Calculated properties

With PET-MAD-S 1.6+D3(BJ) (machine-learned potential), we obtain for orthorhombic ordered In0.5Ga0.25Al0.25As (space group Pmm2) a bulk modulus of 63 GPa.
With PET-OMAD-S (machine-learned potential), we obtain for Sc6CdB2Sb (space group P4/mmm) a bulk modulus of 78 GPa.
Calculations on R8 germanium with PET-MAD-S 1.6 (machine-learned potential) yield a bulk modulus of 59 GPa. Measurements on Ge (Fd-3m) find a bulk modulus of 77.2 GPa (isothermal).
With PBE+D4, we obtain for β-copper monochloride a bulk modulus of 52 GPa. Experimentally, CuCl (F-43m) has a bulk modulus of 38.1 GPa (powder, high-pressure neutron diffraction).
Calculations on tetragonal LuAgSSe (space group I4_1md) with PET-MAD-S 1.6 (machine-learned potential) yield a bulk modulus of 76 GPa.
With MACE-MPA-0 (machine-learned potential), we obtain for monoclinic ordered Zr0.5Ti0.5VN2 (space group P2/m) a bulk modulus of 244 GPa.
With PET-MAD-S 1.6 (machine-learned potential), we obtain for tetragonal InH2F (space group P4/mmm) a bulk modulus of 64 GPa.
With DFT-PBEsol, we obtain for hexagonal ordered Mg0.5Zn0.5O (space group P-6m2) a bulk modulus of 144 GPa.
With PET-OMat-S (machine-learned potential), we obtain for Ag5NiSn2 (space group Pm) a bulk modulus of 75 GPa.
Calculations on rutile TiO2 (space group P42/mnm) with DFT-PBE yield a bulk modulus of 207 GPa. In experiments on it, the bulk modulus is 213.6 GPa (rutile, single crystal, 298 K, isothermal, ultrasonic).
Calculations on rhombohedral Ti3Nb2C2N3 (space group R3m) with MACE-MPA-0 (machine-learned potential) yield a bulk modulus of 294 GPa.
Calculations on monoclinic LaAu3GeAl (space group P2/m) with PET-OMat-S (machine-learned potential) yield a bulk modulus of 89 GPa.
Calculations on orthorhombic Rb2Cu3S4 (space group Fmmm) with SevenNet-0 (machine-learned potential) yield a bulk modulus of 23 GPa.
With PET-MAD-S 1.6 (machine-learned potential), we obtain for Li2In3Sn2Pb (space group Pmmm) a bulk modulus of 41 GPa.
Calculations on Ti2NbCN2 (space group I4mm) with PET-OMat-S (machine-learned potential) yield a bulk modulus of 261 GPa.
With DFT-PBE, we obtain for rhombohedral nickel monoaluminide (space group R-3m) (started as CuPt type) a bulk modulus of 143 GPa. Experimentally, NiAl (Pm-3m) has a bulk modulus of 166 GPa.